Computed values

* rhombohedral ZnSnCl6 [R-3]: r2SCAN V/N 23.1 Å3/atom
* VRh [P4/mmm], at 6 GPa: PBEsol V/N 12.9 Å3/atom; vs measured: VRh (P4/mmm) at ambient pressure: volume 13.58 Å³/atom (diffraction)
* tetragonal silicon (Si) [P4_2/mnm]: AM05 V/N 22.9 Å3/atom; vs measured: Si (Fd-3m): volume 20.02 Å³/atom (diffraction)
* trigonal Mn2MoS4Se2 [P3m1]: vdW-DF-cx electronic DOS in a window of about ±0.2 eV centered on the Fermi energy 0.409 states/eV per atom, degree of spin polarisation around E_F 75.66 %, largest local magnetic moment (spin contribution) 1.210 Bohr magnetons
* tetragonal Cu4S3Se [P-4m2]: MACE-MPA-0 (machine-learned potential) compression modulus 73 GPa
* trigonal Fe3Co2Mn [P-3m1]: r2SCAN magnetic moment 2.52 Bohr magnetons per atom
* cubic Ba2RuFeO6 [Fm-3m], ε_[111] = +0.75%, uniaxial: PET-OMat-S (machine-learned potential) total energy per atom referenced to zero strain 0.560 meV per atom, uniaxial stress σ (positive in tension) 1.751 GPa
* hexagonal LaB4C4 [P-6m2]: N12 calculated band-gap energy 0.00 eV
* WO3 [Pbcn], +2.4% uniaxial strain along [001]: HSE06 V/N 13.9 Å3/atom; vs measured: unstrained WO3 (P21/c): volume 13.24 Å³/atom (diffraction)
* orthorhombic La2SbTe [Cmme]: PET-MAD-S 1.6 (machine-learned potential) V/N 34.6 Å3/atom
* Cr3Ni [Pm-3n]: LDA calculated band-gap energy 0.00 eV
* Li2Au2SeS [C2/m], -0.5% biaxial strain in the (010) plane: r2SCAN V/N 23.4 Å3/atom
* cubic HfCrRuAl [F-43m], +0.8% equibiaxial strain in (111): WC (remark: doubtful: the k-mesh, or the interpolation on it, may be too coarse) magnetic moment 0.75 Bohr magnetons per atom
* C4H10 [P21/c], at 2 GPa: SCC-DFTB+LJ (tight binding) calculated E_g (direct) 12.59 eV
* monoclinic Cd2Zn3Se3Te2 [Cm]: PBEsol formation energy -0.51 eV atom⁻¹
* phenanthrene (C14H10), P = 1 GPa: r2SCANh calculated E_g (direct) 3.430 eV